Calculated properties

Sr2BiAsO2Te3 [Cm, #8] by r2SCAN+rVV10 (remark: doubtful: it includes the strain energy of another functional's geometry) => energy of formation -1.51 eV/atom
BaAu2HfSe4 [I222] by PET-OMAD-S (machine-learned potential) => bulk modulus 33 GPa
KSeO2F [P2_1/m, #11] by PBEsol0 => calculated smallest direct gap 5.564 eV
Ba2Sr2Se3Te [I4/mmm, #139], P = 8 GPa by GLLB-SC (remark: doubtful) => hole mass (harmonic mean over directions) 0.432 m_e
Ti2Au3 [Cmcm, #63], using the Ti2Pd3 cell parameters by PBEsol => net moment 0.26 μB/atom
CrTiSiC3 [P3m1, #156] by MS-PBEl => net moment 0.33 μB/atom
Cu2GaBSe4 [Ama2, #40] by r2SCAN => volume 19.4 Å³/atom
gamma-GaSe [R3m, #160], under uniaxial strain of +0.5% in the [11-20] direction by SevenNet-l3i5+D3(BJ) (machine-learned potential) => energy relative to the unstrained cell 0.129 meV/atom, uniaxial stress, positive in tension 0.334 GPa
Ba3Sr3Pb2SbGe3 [C2] by r2SCAN => density 5.670 g/cm³, mean distance to the nearest neighbour 3.172 Å, lattice constant a 10.31 Å, lattice constant b 12.26 Å, lattice constant c 6.771 Å, β of the conventional cell 102.2 °
ZrCu2Sn [P6_3/mmc, #194], biaxial ε∥ = -1.2%, (0001) plane by PET-OMat-S (machine-learned potential) => volume 16.9 Å³/atom
NbWS3Se [R3m] by rev-vdW-DF2 => density of states within about 0.2 eV of the Fermi level 0.472 states/eV per atom
As4Te5 [P2_1/m, #11], P = 2 GPa by HSE06+D3 => calculated band gap 0.94 eV
Sn4TeS7 [P3m1, #156], biaxial ε∥ = -1.5%, (0001) plane by r2SCAN+rVV10 => hole mass (harmonic mean over directions) 0.492 m_e
CrPt5 [Pm, #6], under uniaxial strain of +2.4% in the [010] direction by HSE06 => density of states within about 0.4 eV of the Fermi level 0.602 states/eV per atom, largest spin moment on one atom 3.477 μB, energy relative to the unstrained cell 9.468 meV/atom, uniaxial stress, positive in tension 8.126 GPa
HfPd9Si2 [P4/mmm, #123] by BEEF-vdW => density of states within about 0.4 eV of the Fermi level 0.345 states/eV per atom
CaTaN2 [I41/amd] by PBEsol => volume 11.6 Å³/atom
Ti2W3O12 [Pbcn, #60] by r2SCAN+D3(BJ)-ATM => energy of formation -2.55 eV/atom
K4AuCuAsP [Cm, #8], P = 1 GPa by r2SCAN => hole mass (harmonic mean over directions) 1.930 m_e
Na2Ga2GeSn [P-6m2] by SevenNet-l3i5 (machine-learned potential) => volume 22.3 Å³/atom
La2Rh4FeAs3 [P-4m2, #115] by PBEsol+DMFT => largest lasting moment of a d shell in the paramagnet 2.562 μB, largest instantaneous moment of a d shell 2.771 μB
rock-salt YS [Fm-3m] by HSE06 => elastic constant C44 22.00 GPa, Poisson's ratio (Hill average) 0.310, longitudinal speed of sound in a polycrystal 5.763 km/s, transverse speed of sound in a polycrystal 3.025 km/s, elastic Debye temperature 366.1 K; vs experiment: C44 30 GPa, Poisson's ratio 0.284 (single crystal, isotropic average of ultrasonic single-crystal elastic constants), longitudinal speed of sound 5794 m/s (NaCl type, polycrystal), transverse speed of sound 3181 m/s (NaCl type, polycrystal), Debye temperature 387 K (NaCl structure, from elastic constants)
Ni2Cu4Al [R3m, #160] by HSE03 => calculated band gap 0.00 eV
Al3GaO4 [C2, #5], biaxial ε∥ = +1%, (001) plane by MS2 => hole mass (harmonic mean over directions) 1.150 m_e
WMo2Te6 [C2/m, #12] by rVV10 => volume 26.8 Å³/atom
RbAg3Cl6 [Cmmm] by PET-MAD-S 1.6 (machine-learned potential) => volume 26.8 Å³/atom
C8H6N2S6 [P2_1/c, #14] by HSE06+D3 => volume 14.2 Å³/atom; vs experiment: volume 13.60 Å³/atom (150 K, diffraction)
Mg4Pt3Hg [P4/mmm, #123] by HSE06 (remark: doubtful: it includes the strain energy of another functional's geometry) => energy of formation -0.78 eV/atom
CdI2-type HfS2, under uniaxial strain of -2% in the [0001] direction by rev-vdW-DF2 => calculated smallest direct gap 1.747 eV
RbYIn2Br6 [R3, #146], biaxial ε∥ = +0.8%, (10-10) plane by revPBE0 => calculated smallest direct gap 4.974 eV
FeCu3 [I4/mmm] by r2SCAN => elastic constant C12 144.4 GPa, elastic constant C13 139.1 GPa, elastic constant C33 176.9 GPa, elastic constant C44 90.04 GPa, largest spin moment on one atom 3.133 μB, Poisson's ratio (Hill average) 0.352
rhombohedral LaFeO3 by LDA => density of states within about 0.2 eV of the Fermi level 0.475 states/eV per atom, spin polarisation near the Fermi level -50.29 %, largest spin moment on one atom 3.494 μB; vs experiment: LaFeO3 (orthorhombic perovskite, Pnma): ordered moment 3.9 μB (for Fe)
Fe5Ge [P-3m1, #164] by mBEEF (remark: doubtful: it includes the strain energy of another functional's geometry) => energy of formation -0.12 eV/atom